Calculated properties

PBE run on Hf2O10V2Zr (space group R3m) (remark: doubtful: it includes the strain energy of another functional's geometry) finished: energy of formation = -2.89 eV per atom
PBE run on ordered Ga1.5Al0.5AsBi (space group P3m1) finished: energy of formation = -0.11 eV per atom
PBEsol run on HfN4Si2 (space group Cc) finished: energy of formation = -1.19 eV per atom
PBE run on Ba3O5Ti (space group I4/mcm) finished: energy of formation = -2.90 eV per atom
MACE-MPA-0 (machine-learned potential) run on CNNbW (space group P3m1) finished: energy of formation = -0.39 eV per atom
PBE run on TaInS2 (space group P63/mmc) finished: energy of formation = -0.88 eV per atom
SevenNet-l3i5 (machine-learned potential) run on Zr2Si3C4Ge (space group P3m1) (remark: doubtful: it includes the strain energy of another functional's geometry) finished: energy of formation = -0.04 eV per atom
SevenNet-l3i5 (machine-learned potential) run on ordered ScGa0.5Al0.5O3 (space group R3) finished: energy of formation = -2.91 eV per atom
LAK run on cubic GeTe (space group Fm-3m) finished: energy of formation = 0.11 eV per atom [measured: GeTe (R3m): formation enthalpy = -49.6 kJ/mol, or -0.257 eV per atom (at 298 K)]
PBEsol run on Fe13Ge3 (space group Pm-3m) finished: energy of formation = -0.12 eV per atom
revTPSS run on CPbSnTe (space group R3m) (remark: doubtful: it includes the strain energy of another functional's geometry) finished: energy of formation = 0.73 eV per atom
PBEsol run on Au2In6Pb (space group P-3m1) finished: energy of formation = -0.12 eV per atom
PBE+U run on CrO3Rb3 (space group P2_13) finished: energy of formation = -1.69 eV per atom
PBE run on ordered In0.5Ga0.5P0.5Sb0.5 (space group R3m) finished: energy of formation = -0.21 eV per atom
LDA run on O8SbTaY2 (space group Cm) (remark: doubtful: it includes the strain energy of another functional's geometry) finished: energy of formation = -3.10 eV per atom
MACE-MPA-0+D3(BJ) (machine-learned potential) run on AlGaS3 (space group Pmn2_1) finished: energy of formation = -0.83 eV per atom
MACE-MPA-0 (machine-learned potential) run on N3Sc2Y (space group Cmcm) finished: energy of formation = -1.83 eV per atom
rev-vdW-DF2 run on Ge2Sb2O5 (space group P-3m1) finished: energy of formation = -0.93 eV per atom
LDA run on ReS2Se2W (space group P-6m2) (remark: doubtful: it includes the strain energy of another functional's geometry) finished: energy of formation = -0.57 eV per atom
vdW-DF run on ordered Hf0.6Ti0.4Se1.2Te0.8 (space group P3m1) (remark: doubtful: it includes the strain energy of another functional's geometry) finished: energy of formation = -1.03 eV per atom
PET-MAD-S 1.6 (machine-learned potential) run on Mo3S2TaTe6 (space group P-6m2) (remark: doubtful: it includes the strain energy of another functional's geometry) finished: energy of formation = -0.43 eV per atom
PET-OMAD-S (machine-learned potential) run on MoP4TaW2 (space group Cm) finished: energy of formation = -0.69 eV per atom
r2SCAN run on Al2Ga3InN6 (space group Cm) finished: energy of formation = -0.88 eV per atom
r2SCAN run on ZrMoN2 (space group P-3m1) (remark: doubtful: it includes the strain energy of another functional's geometry) finished: energy of formation = -0.98 eV per atom